Simulation summary

Sr2Ba2AsSe2I (P2/m) by B3LYP → isotropic aggregate V_S 2.086 km s⁻¹, Debye temperature derived from elastic moduli 205.4 K
B11 CuTi, under biaxial strain of +1.2% in the (100) plane by optB88-vdW → DOS within ~0.2 eV of E_F 0.626 states/eV per atom, Fermi-surface average of v_F 3.858 10⁵ m/s, strain-induced change in total energy 2.018 meV atom⁻¹, direction-averaged in-plane stress σ_ip (positive for tension) 1.925 GPa
D022 Al3Ta by MACE-MPA-0 (machine-learned potential) → highest Γ-point phonon frequency of the simulation cell 375.0 1/cm
AgLi2F3 (Immm) by vdW-DF3-opt1 → formation energy per atom -2.3 eV per atom
SnPb3S4 (C2/m), under biaxial strain of +1.5% in the (001) plane by optPBE-vdW (remark: without LO-TO splitting) → highest Γ-point phonon frequency 222 1/cm
Al2Fe3Ge (P-3m1) by LDA (VWN) → DOS within ~0.2 eV of E_F 0.974 states/eV per atom, degree of spin polarisation around E_F -31.70 %, highest spin magnetic moment among all atomic sites 0.332 μ_B
RhRuBa2Ge2 (P-4m2) by HSE06 (remark: doubtful: it includes the strain energy of another functional's geometry) → formation energy per atom -0.7 eV per atom
InAlSe3 (C2/m), at 3 GPa by rVV10 → atomic volume 25 Å3/atom
SrHfO3 (C2/m) by SCAN+rVV10 → formation energy per atom -3.7 eV per atom; vs observed: SrHfO3 (Pnma): formation enthalpy = -1784 kJ/mol (298 K, Kubaschewski's thermochemical tables)
Nb2Ti2N3 (C2/m) by r²SCAN → electron-phonon coupling strength λ 0.779, average distance an electron travels between collisions at 300 K 2.701 nm
Mg4SnC2Sb (P-6m2) by PBEsol → atomic volume 18 Å3/atom
CuS (P6_3mc), under biaxial strain of -2.4% in the (0001) plane by HSE06 → DOS within ~0.4 eV of E_F 0.589 states/eV per atom, direction-averaged in-plane stress σ_ip (positive for tension) -1.756 GPa
In2AlMgSr2 (P1) by PBEsol → atomic volume 28 Å3/atom
AlCu2BSe4 (I-4), uniaxially strained by +3% along [001] by HSEsol (remark: without LO-TO splitting) → highest Γ-point phonon frequency 577 1/cm
AlTa4Si (I422) by r²SCAN → DOS within ~0.4 eV of E_F 0.565 states/eV per atom
GaRbGeBr6 (P312) by PET-OMat-S (machine-learned potential) → formation energy per atom -1.1 eV per atom
TaSb2N3 (P4/mmm) by HSE06 → formation energy per atom 0.8 eV per atom
ZnCu2Au (P4/mmm) by HSE06 → DOS within ~0.2 eV of E_F 0.234 states/eV per atom, Fermi-surface average of v_F 13.02 10⁵ m/s, Hill-averaged shear modulus G_H 42.99 GPa, E_VRH 115.9 GPa, elastic modulus C11 161.1 GPa, elastic modulus C12 110.7 GPa
Ca2Ga2In (Immm) by PBEsol → electrical resistivity at 300 K 30 μΩ·cm
Cs2MgI2Cl2 (I4/mmm), -2.25% uniaxial strain along [100] by LDA → static ε_r 8
HfRu2Si2 (I4/mmm) by PBEsol+SOC → theoretical energy band gap 0.0 eV
PbK6GeSe6 (Cm) by r²SCAN → highest Γ-point phonon frequency of the simulation cell 292.4 1/cm, energy of mixing ΔE_mix (reference states: K3GeSe3 and K3PbSe3, both in space group C2/m) -3.342 meV atom⁻¹
PbSn3Mo2 (Fmm2) by BEEF-vdW → DOS within ~0.2 eV of E_F 0.536 states/eV per atom
Cd4As3P5 (P2) by HSE06 (remark: doubtful: it includes the strain energy of another functional's geometry) → energy of mixing ΔE_mix (reference states: CdAs2 and CdP2, both in space group I4122) 18.44 meV atom⁻¹
rock-salt InP (Fm-3m), +0.5% biaxial strain in the (110) plane by PBEsol (remark: without LO-TO splitting) → highest Γ-point phonon frequency 174 1/cm; vs observed: unstrained InP (zinc blende, F-43m): highest zone-centre phonon = 302 cm⁻¹ (confocal micro-Raman)
Hf2ZrCN2 (P3m1) by HSE06 → DOS within ~0.2 eV of E_F 0.223 states/eV per atom, Hill-averaged shear modulus G_H 185.5 GPa, E_VRH 450.6 GPa, elastic modulus C11 505.3 GPa, elastic modulus C12 137.8 GPa, elastic modulus C13 151.8 GPa
Zn2Sr3Ba (P4mm), uniaxially strained by -1% along [001] by r²SCAN → lattice parameter a 4.003 Å, length of lattice vector c 14.46 Å, D_calc 3.806 g/cm^3, average distance from each atom to its closest neighbor 3.383 Å, smallest first-neighbour distance of strontium 3.345 Å, distance from Sr to its farthest first-shell neighbor 4.398 Å
Sc2SbSe (R3m), lattice parameters set to Sc2SbTe values by r²SCAN → electrical resistivity at 300 K 129 μΩ·cm
SnIn2S5 (P1) by r²SCAN (remark: without LO-TO splitting) → highest Γ-point phonon frequency 384 1/cm
Cd4SSe2Te (P-4m2) by r²SCAN → lattice parameter a 4.385 Å, length of lattice vector c 12.24 Å, D_calc 5.415 g/cm^3, average distance from each atom to its closest neighbor 2.647 Å
GaSrB2O6 (R-3) by r²SCAN → lowest zone-centre optic mode frequency (negative when imaginary) 125.6 1/cm
ZrPt8 (I4/mmm) by r²SCAN+SOC → atomic volume 16 Å3/atom